DFT results

With CHGNet 0.3.0 (machine-learned potential), we obtain for PbGe (F-43m) (remark: without LO-TO splitting) a top zone-centre optical mode of 162 cm-1.
With DFT-PBEsol, we obtain for Ge3C (P-3m1) a density of states within about 0.2 eV of the Fermi energy of 0.286 states/eV per atom.
Calculations on Li2SnN2 (P-3m1) with DFT-PBEsol (remark: without LO-TO splitting) yield a top zone-centre optical mode of 573 cm-1.
With rev-vdW-DF2, we obtain for MnNi2SnS6 (Cm) a formation enthalpy of -0.4 eV per atom.
With r²SCANh, we obtain for RbCdBr3 (Pm-3m) a theoretical bandgap of 2.1 eV.
Calculations on BaHfC2 (R3m) with DFT-PBEsol yield a formation enthalpy of 0.8 eV per atom.
Calculations on Ge2N2O (Imm2) with DFT-PBE yield a V/N of 14 Å3/atom. In experiments on Ge2N2O (Cmc21), the volume is 13.68 Å³/atom (diffraction).
Calculations on Rb2NaBiCl6 (P4/mmm) (+2% biaxial strain in the (001) plane) with DFT-PBE yield an a-axis lattice constant of 5.571 angstrom, a lattice constant c of 11.29 angstrom, a crystallographic density D_x of 2.918 g/cm3, a mean NN distance of 2.877 angstrom, a minimum first-shell distance around Cl of 2.660 angstrom and a distance from Cl to its farthest first-shell neighbor of 2.786 angstrom.
With DFT (LDA), we obtain for ordered In0.6Ga0.4Sb (R3m) ((0001) biaxial strain, ε_∥ = +1.5%, ε_⊥ = 0) (remark: doubtful) a density of states within about 0.2 eV of the Fermi energy of 0.035 states/eV per atom.
Calculations on a sheet of HfNbS4 (+2% biaxial strain in its plane) with WC yield a density of states within about 0.2 eV of the Fermi energy of 0.482 states/eV per atom.
With MS2, we obtain for cubic perovskite PbSnO3 (Pm-3m) (under an applied pressure of 6 GPa) (remark: doubtful) a direction-averaged hole mass m_h (harmonic mean) of 1.394 m_e.
Calculations on RuWO5 (Amm2) (under biaxial strain of +2.25% in the (010) plane) with DFT (r2SCAN) (remark: doubtful) yield an E(ε) − E(0) of 20.40 meV per atom.
With PET-OMAD-S+D3(BJ) (machine-learned potential), we obtain for sylvanite AuAgTe4 (uniaxially strained by -0.75% along [010]) (remark: doubtful: it relaxed to a cell whose proportions differ from the given one's by over 8%; without LO-TO splitting) a top zone-centre optical mode of 151 cm-1. Measurements on unstrained AuAgTe4 (P2/c) find a highest zone-centre phonon of 158 cm⁻¹ (300 K, polarized Raman).
Calculations on LiLa2ZnIn2 (P-6m2) with DFT-PBE yield a V/N of 26 Å3/atom.
Calculations on PbTi2SnO6 (P4/mmm) with PBE+rVV10L yield a direction-averaged hole mass m_h (harmonic mean) of 0.345 m_e.
Calculations on InGaSSe (P3m1) (+3% biaxial strain in the (0001) plane) with PET-OMat-S+D3(BJ) (machine-learned potential) yield a V/N of 26 Å3/atom.